DFT results

TiMnRh6 (P4/mmm) by r²SCAN -> enthalpy of formation -0.45 eV atom⁻¹
Ti3IrCu2 (Cmmm) by r²SCAN -> enthalpy of formation -0.40 eV atom⁻¹
La5Zn2N2 (Ima2) by r2SCAN+rVV10 -> enthalpy of formation -0.80 eV atom⁻¹
Tl3SBr (C2/m) by r2SCAN+rVV10 -> enthalpy of formation -0.58 eV atom⁻¹
Zr6CuP2 (P-62m) by r²SCAN -> enthalpy of formation -0.80 eV atom⁻¹
C12H10CdCl2N6S2 (P2/c) by r2SCAN+rVV10 -> enthalpy of formation -0.05 eV atom⁻¹
PuTcPH2 (Cmcm) by r²SCAN -> enthalpy of formation -0.67 eV atom⁻¹
Zr2Ga (I4/mcm) by r²SCAN -> enthalpy of formation -0.53 eV atom⁻¹; vs expt.: formation enthalpy -160.2 kJ/mol (powder, high-temperature direct synthesis calorimetry)
NbRuRhIr (Pmmm) by r²SCAN -> enthalpy of formation -0.50 eV atom⁻¹
Sr5Ta5O17 (Pnnm) by r²SCAN -> enthalpy of formation -3.30 eV atom⁻¹
Cs3KAu6S5 (P31m) by r2SCAN+rVV10 -> enthalpy of formation -0.72 eV atom⁻¹
K2PrI5 (Pnma) by r2SCAN+rVV10 -> enthalpy of formation -1.71 eV atom⁻¹
Rb2Cu2Mo3O12 (C2/c) by r2SCAN+U -> enthalpy of formation -1.80 eV atom⁻¹
CeSeSI2 (C2/m) by r2SCAN+rVV10 -> enthalpy of formation -1.25 eV atom⁻¹
Sr3Cu (Pnma) by r²SCAN -> enthalpy of formation 0.02 eV atom⁻¹
Ta3Mo8 (C2/m) by r²SCAN -> enthalpy of formation -0.14 eV atom⁻¹
CaY2Ni (P4/mmm) by r²SCAN -> enthalpy of formation -0.11 eV atom⁻¹
La3FeIn3Ge2 (P-62m) by r²SCAN -> enthalpy of formation -0.64 eV atom⁻¹
AuIn2Te (R-3m) by r2SCAN+rVV10 -> enthalpy of formation -0.28 eV atom⁻¹
WMnAs2 (Pmn21) by r²SCAN -> enthalpy of formation -0.18 eV atom⁻¹
LaPdPtGa2 (P4/nmm) by r²SCAN -> enthalpy of formation -1.00 eV atom⁻¹
(NH4)3(HSO4)(SO4) (C2) by r2SCAN+rVV10 -> enthalpy of formation -0.96 eV atom⁻¹; vs expt.: (NH4)3(HSO4)(SO4) (C2/c): formation enthalpy -2207 kJ/mol (298 K)
Ce3ZrO7 (Cmcm) by r2SCAN+U -> enthalpy of formation -3.85 eV atom⁻¹
SrEuCu2Se2F2 (P4mm) by r²SCAN -> enthalpy of formation -2.23 eV atom⁻¹